DFT results

LaZn₅ (space group P6/mmm, no. 191) | SevenNet-l3i5 (machine-learned potential) | enthalpy of formation -0.32 eV/atom [expt.: formation enthalpy = -0.325 eV per atom (give or take 0.039, at 298 K, by solution calorimetry in tin)]
NbAl12 (space group Im-3) | DFT-LDA (remark: doubtful) | DOS near EF (about ±0.4 eV) 0.463 states/eV per atom
FeB-type TiSi (space group Pnma), (100) surface, 6.5 Å film | vdW-DF-C09 | WF 2.83 eV
La₂GaAl₂As (space group Imm2, no. 44), (010) face, 4.3-Å-thick slab | r²SCAN | DOS near EF (about ±0.2 eV) 0.664 states/eV per atom
ordered CuIn₀.₅Ga₀.₅O₂ (space group P3̄m1, no. 164) | GGA-PBEsol (remark: doubtful) | ⟨ε∞⟩ 5.712
willemite-II Si₃N₄ (space group I4̄3d, no. 220), neutral N self-interstitial, 56-site supercell | GGA-PBEsol | computed width of the largest electronic gap close to EF 2.433 eV | computed highest occupied to lowest unoccupied eigenvalue gap 0.654 eV [expt.: undoped Si3N4 (amorphous): band gap = 5.0 eV (approximate value)]
BaCdSbF (space group P4/nmm, no. 129), (100) face, 7.0-Å-thick slab | PET-OMat-S+D3(BJ) (machine-learned potential) | surface energy per unit area 0.69 J m⁻²
ordered W₀.₅Mo₀.₅O₃ (space group P4/n, no. 85), neutral W monovacancy, 32-site supercell | GGA-PBEsol | mean radial displacement of the defect's first coordination shell (positive outward) -0.421 Å | maximum atomic displacement in the host lattice 1.784 Å